DFT results

formula & symmetry & case & theory & V/N [Å3/atom] & expt. \\
\hline
Ta5V & P4/mmm & -3% uniaxial strain along [110] & PET-OMat-S (machine-learned potential) & 17.4 & - \\
Ca$_2$YS$_3$ & P-3m1, trigonal & - & hybrid DFT (HSE06) & 22.1 & - \\
YSeO$_3$F & P2$_1$/m, monoclinic & uniaxial strain ∥ [100]: +1.5% & DFT (r2SCAN) & 16.9 & - \\
In$_2$SbSe & P4/mmm, tetragonal & - & DFT-LDA & 25.2 & - \\
KCd$_2$BO$_3$BrCl & R3, rhombohedral & - & hybrid DFT (HSE06) & 25.8 & - \\
RuCuAl$_2$ & Fm-3m, cubic & - & optB88-vdW & 13.6 & - \\
NaAcSbH & P-6m2, hexagonal & uniaxial strain ∥ [0001]: -1% & DFT (PBEsol) & 22.7 & - \\
HfCoNiSi3 & R3m & at 8 GPa & DFT (r2SCAN) & 13.8 & - \\
Ag2ZnGeSe2Te2 & C2 & - & SevenNet-0 (machine-learned potential) & 28.6 & - \\
rocksalt YN & - & - & vdW-DF2 & 15.5 & volume = 14.65 Å³/atom (diffraction) \\
Mg$_2$HfS$_3$O & Cm, monoclinic & - & vdW-DF-cx & 20.1 & - \\
ordered BaS$_{0.5}$Te$_{0.5}$ & R-3m, rhombohedral & - & rMS-RPBEl & 39.3 & - \\